DFT results

Calculations on AgZr2 [I4/mmm, tetragonal] with PBE yield a density of states within about 0.2 eV of the Fermi energy of 0.662 states/eV per atom and an average Fermi velocity of 3.999 10⁵ m/s. Calculations on Co2OS [P-6m2] (at 10 GPa) with PBEsol yield a density of states within about 0.2 eV of the Fermi energy of 0.562 states/eV per atom and an average Fermi velocity of 1.980 10⁵ m/s. Calculations on Sr2TiVTe6 [P-3m1] with PBEsol yield a density of states within about 0.2 eV of the Fermi energy of 0.784 states/eV per atom, a spin polarisation in the vicinity of the Fermi level of 36.72 % and a maximum site-projected spin moment of 1.175 μB. Calculations on HfSeTe [P3m1, trigonal] with optB88-vdW yield a density of states within about 0.2 eV of the Fermi energy of 0.169 states/eV per atom. With PBEsol, we obtain for Ni4TbY [F-43m, cubic] ((001)-plane biaxial strain: -2%) a density of states within about 0.2 eV of the Fermi energy of 1.787 states/eV per atom, a spin polarisation in the vicinity of the Fermi level of -75.83 %, a maximum site-projected spin moment of 5.784 μB, a strain energy per atom of 9.172 meV/atom and an average of the two in-plane principal stresses (tension taken as positive) of -3.834 GPa. Calculations on Sb4ScY [Amm2, orthorhombic] with PBE yield a density of states within about 0.2 eV of the Fermi energy of 0.541 states/eV per atom. With PBEsol, we obtain for neodymium oxyselenide (Nd2O2Se) [P-3m1, trigonal] ((0001)-plane biaxial strain: -2%) (remark: doubtful) a density of states within about 0.2 eV of the Fermi energy of 4.856 states/eV per atom. Calculations on Cs2BaZrS4 [P-3m1] (at 0.5 GPa) with PBE yield a density of states within about 0.2 eV of the Fermi energy of 0.981 states/eV per atom. Calculations on N2NbTa [Pmma, orthorhombic] (+1% [010] uniaxial strain, lateral dimensions fixed) with PBE yield a density of states within about 0.2 eV of the Fermi energy of 0.189 states/eV per atom, a strain energy per atom of 1.757 meV/atom and a uniaxial stress (+ tensile, − compressive) of 5.953 GPa. Calculations on MoReS2Se2 [P-6m2, hexagonal] ((0001)-plane biaxial strain: +1.5%) with rev-vdW-DF2 yield a density of states within about 0.2 eV of the Fermi energy of 0.499 states/eV per atom, a strain energy per atom of 4.229 meV/atom and an average of the two in-plane principal stresses (tension taken as positive) of 2.261 GPa. With r2SCAN, we obtain for Cu2MnSnTe4 [I-42m, tetragonal] a density of states within about 0.2 eV of the Fermi energy of 0.091 states/eV per atom, a spin polarisation in the vicinity of the Fermi level of -1.34 % and a maximum site-projected spin moment of 4.218 μB. With PBE, we obtain for C2GePb2Sn [P3m1, trigonal] (lattice fixed to that of GeTa2C2Sn) a density of states within about 0.2 eV of the Fermi energy of 0.418 states/eV per atom. With PBE, we obtain for palladium (Pd) a density of states within about 0.2 eV of the Fermi energy of 2.252 states/eV per atom and an average Fermi velocity of 2.745 10⁵ m/s. With LDA, we obtain for MoTi [Cmmm, orthorhombic] (under uniaxial strain of +3% in the [001] direction) a density of states within about 0.2 eV of the Fermi energy of 1.226 states/eV per atom, an average Fermi velocity of 4.469 10⁵ m/s and a uniaxial stress (+ tensile, − compressive) of 4.478 GPa. With PBE, we obtain for AuCa2S4Sb [Pmmm, orthorhombic] (1.5 GPa) a density of states within about 0.2 eV of the Fermi energy of 0.115 states/eV per atom. As measured, BaCoOS (Cmcm) has an ordered moment of 3.017 μB (orthorhombic, BaZnSO type, single crystal, for Co, 100 K, neutron Laue diffraction refinement). Calculations on BaCoOS [Cmcm, orthorhombic] with PBE yield a density of states within about 0.2 eV of the Fermi energy of 0.509 states/eV per atom, a spin polarisation in the vicinity of the Fermi level of -92.79 % and a maximum site-projected spin moment of 2.211 μB. With PBE, we obtain for Hg2SnSe2Te [P3m1] (at 1.5 GPa) a density of states within about 0.2 eV of the Fermi energy of 0.265 states/eV per atom. With PBEsol, we obtain for AlGaNiRu [P4mm, tetragonal] ((001)-plane biaxial strain: -3%) a density of states within about 0.2 eV of the Fermi energy of 0.370 states/eV per atom, an average Fermi velocity of 5.203 10⁵ m/s, a strain energy per atom of 22.93 meV/atom and an average of the two in-plane principal stresses (tension taken as positive) of -9.772 GPa. Calculations on GeHf4Si3 [P2/m, monoclinic] with r2SCAN yield a density of states within about 0.2 eV of the Fermi energy of 0.406 states/eV per atom. With LDA, we obtain for MoNbS3Se [P3m1, trigonal] (under uniaxial strain of +1% in the [1-100] direction) a density of states within about 0.2 eV of the Fermi energy of 0.455 states/eV per atom. Calculations on Nb [Fm-3m] with RPBE yield a density of states within about 0.2 eV of the Fermi energy of 1.545 states/eV per atom, an average Fermi velocity of 4.788 10⁵ m/s and a structural energy difference ΔE relative to the bcc phase of 311.4 meV/atom. With PBE+U+D3(BJ), we obtain for AuAlO2 [P3m1] (remark: doubtful) a density of states within about 0.2 eV of the Fermi energy of 0.492 states/eV per atom. With AM05, we obtain for NaMgGa2Ge2 [P3m1] a density of states within about 0.2 eV of the Fermi energy of 0.273 states/eV per atom. Calculations on a freestanding sheet of SnTe4Zr with PW91 yield a density of states within about 0.2 eV of the Fermi energy of 0.327 states/eV per atom. Calculations on Ir2Mo3Pt2W [Pmm2, orthorhombic] (under uniaxial strain of +2.4% in the [010] direction) with RPBE yield a density of states within about 0.2 eV of the Fermi energy of 0.557 states/eV per atom. Calculations on AlMo4W3 [P2, monoclinic] with r2SCAN yield a density of states within about 0.2 eV of the Fermi energy of 0.511 states/eV per atom. With PBEsol, we obtain for Mn2SeTe [P3m1, trigonal] (remark: not the ground state; doubtful) a density of states within about 0.2 eV of the Fermi energy of 0.222 states/eV per atom and a spin polarisation in the vicinity of the Fermi level of -40.52 %. Calculations on NbW3 [P2/m, monoclinic] with PBEsol yield a density of states within about 0.2 eV of the Fermi energy of 0.379 states/eV per atom, an average Fermi velocity of 7.879 10⁵ m/s, an intraband plasma frequency ωp (isotropic average) of 7.128 eV and a direction-averaged ρλ of 8.995 10⁻¹⁶ Ω m². In experiments on La2Co2O3Se2 (I4/mmm), the ordered moment is 3.29 μB (for Co, neutron powder diffraction). With r2SCAN, we obtain for La2Co2O3Se2 [I4/mmm] (spins ferromagnetic) a density of states within about 0.2 eV of the Fermi energy of 0.222 states/eV per atom, a spin polarisation in the vicinity of the Fermi level of -94.90 % and a maximum site-projected spin moment of 2.508 μB. With r2SCAN, we obtain for Ba2Si6Sr [P-3m1, trigonal] a density of states within about 0.2 eV of the Fermi energy of 0.286 states/eV per atom. With r2SCAN+rVV10, we obtain for NbS4W [P-6m2, hexagonal] (lattice fixed to that of WVS4) a density of states within about 0.2 eV of the Fermi energy of 0.395 states/eV per atom. Measurements on CuAl2 (I4/mcm) find a shear modulus of 41.4 GPa (4.2 K, ultrasonic pulse-echo) and a Young's modulus of 103 GPa. Calculations on copper dialuminide (CuAl2) [I4/mmm, tetragonal] with PBEsol yield a density of states within about 0.2 eV of the Fermi energy of 0.340 states/eV per atom, an average Fermi velocity of 11.53 10⁵ m/s, a GH of 20.45 GPa, a VRH Young's modulus of 57.58 GPa, a C11 of 170.8 GPa and a C12 of 84.85 GPa.